Computed values

With DFT-PBEsol, we obtain for TaIr (space group Cmcm) a transverse speed of sound in a polycrystal of 2.233 km/s and an elastic Debye temperature of 295.7 K. Calculations on BAl3As2P2 (space group Pm) with DFT-PBEsol yield a shear modulus (Hill average) of 51.36 GPa, a Young's modulus (Hill average) of 129.2 GPa, a Poisson's ratio (Hill average) of 0.258, a Vickers hardness (empirical estimate) of 7.756 GPa and a longitudinal speed of sound in a polycrystal of 6.901 km/s. With DFT (r2SCAN), we obtain for Ba2Li6In (space group P-3m1) a density of 2.740 g/cm³, a mean distance to the nearest neighbour of 3.126 Å, a lattice constant a of 6.446 Å, a lattice constant c of 7.261 Å and a mean distance from the Li site to its 5 nearest neighbours of 3.066 Å. With HSE06@PBE, we obtain for InAl2As3 (space group Imm2) (uniaxially strained by +2% along [001], zero transverse strain) a computed smallest direct gap of 1.626 eV. With hybrid DFT (HSE06), we obtain for Ca5PdAg4 (space group P4/mmm) (+1% uniaxial strain along [100]) a density of states within about 0.2 eV of the Fermi level of 0.465 states/eV per atom, an energy relative to the unstrained cell of 0.399 meV/atom and a uniaxial stress, positive in tension of 0.478 GPa. Calculations on Cs2MgGeS4 (space group I-42m) with PET-MAD-S 1.6 (machine-learned potential) yield a lowest optical phonon at the zone centre (negative if imaginary) of 37.07 cm⁻¹. Calculations on GeTi4C4Sn (space group I-4) with WC (remark: doubtful: it includes the strain energy of another functional's geometry) yield an energy of formation of 0.1 eV per atom. Calculations on Ag2AlInS2Te2 (space group C2) with DD-r2SCANH yield a computed band gap of 1.8 eV. With r2SCAN+D3(BJ)-ATM, we obtain for C6H14N2 (space group P21/c) (+2.25% biaxial strain in the (001) plane, other dimensions held) a mean electron mass of 1.33 electron masses. With hybrid DFT (HSE06), we obtain for cesium nickel fluoride (CsNiF3) (space group Pm-3m) (remark: not the ground state) a largest spin moment on one atom of 1.838 μB. Experiment gives CsNiF3 (P63/mmc) an ordered moment of 2.26 μB (for Ni, neutron diffraction). Calculations on FeSi (space group Pm-3m) with OFR2 yield a density of states within about 0.2 eV of the Fermi level of 0.340 states/eV per atom and a mean Fermi velocity of 1.710 10⁵ m/s. Calculations on YLuN2 (space group P-3m1) with WC yield a volume of 14 Å³ per atom. Calculations on VMn2GaO6 (space group R3) with DFT-PBEsol yield an energy of formation of -1.9 eV per atom. With DFT-PBEsol, we obtain for Rh3Co (space group Pm-3m) a volume of 13 Å³ per atom. With HISS, we obtain for FeCoRuGe (space group R3m) a net moment of 1.2 μB per atom. When FeCoRuGe (F-43m) is measured, the saturation moment per atom is 1.25 μB (5 K, isothermal magnetisation). With DFT (r2SCAN), we obtain for HgZnSSe (space group P2/m) a density of 7.779 g/cm³, a mean distance to the nearest neighbour of 2.679 Å, a lattice constant a of 6.634 Å, a lattice constant b of 3.860 Å, a lattice constant c of 6.641 Å and a β of the conventional cell of 108.8 °. With vdW-DF3-opt2, we obtain for Nb5CN4 (space group R-3m) (at 20 GPa) a density of states within about 0.2 eV of the Fermi level of 0.416 states/eV per atom. Calculations on hafnium silicate (HfSiO4) (space group Cmmm) with DFT (LDA) yield a mean electron mass of 0.54 electron masses. Calculations on Pb2CdSnTe4 (space group R3m) (uniaxial [0001] strain of -1.5%) with DFT (r2SCAN) yield an energy relative to the unstrained cell of 0.987 meV/atom and a uniaxial stress, positive in tension of -0.619 GPa. Calculations on bismuth dioxide (BiO2) (space group C2/c) with DFT-PBEsol yield a hole mass (harmonic mean over directions) of 1.817 m_e. Calculations on Zn4S3Te (space group Pm) with PET-OMat-S (machine-learned potential) yield a bulk modulus of 58 GPa. Calculations on Li7Mg5Ni4Ag2 (space group Cm) ((001)-plane biaxial strain: +1%) with vdW-DF-C09 yield a density of states within about 0.4 eV of the Fermi level of 0.424 states/eV per atom. With r2SCAN+SOC, we obtain for ScCuO3 (space group R-3c) (in the GdCuO3 lattice) a density of states within about 0.2 eV of the Fermi level of 0.288 states/eV per atom. With HSE06+D3, we obtain for C4H6N2Te2Si (space group Pmmn) (at 1 GPa) a volume of 15 Å³ per atom. With DFT-PBEsol, we obtain for vanadium(III) fluoride (VF3) (space group Pm-3m) (FM configuration) a net moment of 0.5 μB per atom. With DFT-PBEsol, we obtain for Al5As3Se3 (space group Pmm2) (external pressure of 1 GPa) a hole mass (harmonic mean over directions) of 0.812 m_e. With DFT (r2SCAN), we obtain for TiPtSi (space group Pnma) a shear modulus (Hill average) of 104.6 GPa, a Young's modulus (Hill average) of 268.1 GPa, a Poisson's ratio (Hill average) of 0.281, a longitudinal speed of sound in a polycrystal of 5.818 km/s, a transverse speed of sound in a polycrystal of 3.210 km/s and an elastic Debye temperature of 434.0 K. Calculations on CoPtIr2Ge2Si6 (space group Pm) ((001)-plane biaxial strain: -2%) with r2SCAN+SOC yield a volume of 15 Å³ per atom. Calculations on Cu2SnTe3 (space group Cm) (Cm-type ordering) with PET-OMat-S (machine-learned potential) yield a shear modulus (Hill average) of 12.48 GPa, a Young's modulus (Hill average) of 34.24 GPa, a highest zone-centre vibration of the computed cell of 180.3 cm⁻¹, an energy relative to the Imm2 order of 33.99 meV/atom, a Poisson's ratio (Hill average) of 0.372 and a longitudinal speed of sound in a polycrystal of 3.221 km/s. Calculations on Lu2ZnGe2 (space group Immm) with BLYP (remark: doubtful: it includes the strain energy of another functional's geometry) yield an energy of formation of -0.4 eV per atom. Calculations on In4GaB2P7 (space group Imm2) (+2% biaxial strain in the (010) plane) with DFT-PBEsol yield a computed band gap of 0.2 eV. With DFT-PBEsol, we obtain for Zr3SiO (space group Cmcm) a density of states within about 0.2 eV of the Fermi level of 0.382 states/eV per atom.